First-principles data

* spinel Fe2GeO4, 3 GPa: DFT (r2SCAN) D(E) averaged from about 0.4 eV below to about 0.4 eV above E_F 0.366 states/eV per atom, spin polarization near the Fermi level -98.90 %, largest atomic spin magnetic moment 3.457 μ_B [expt.: Fe2GeO4 (Fd-3m): ordered moment 3 μB (for Fe, give or take 0.1, in a non-coplanar order with six propagation vectors, by neutron diffraction, on a single crystal)]
* InAuSb2 (space group P3m1): SCAN (remark: doubtful: it includes the strain energy of another functional's geometry) formation energy 0.0 eV/atom
* K2MgFeF6 (space group C2/m): DFT (PBE) net spin moment 0.4 Bohr magnetons per atom
* ZrSi (space group Cmmm): DFT (r2SCAN) mean atomic volume 18 A^3/atom [expt.: ZrSi (Cmcm): volume 17.49 Å³/atom (diffraction)]